MACE-MPA-0 (machine-learned potential) predicts that WCrB$_8$ [C2/m] has a volume of 8 Å3/atom. HSE06@PBE predicts that WMoS4 [P-6m2] has a theoretical bandgap of 1.4 eV. In the lab, WMoS4 (alloy, P63/mmc) shows a band gap of 1.4 eV (photoluminescence at ambient conditions).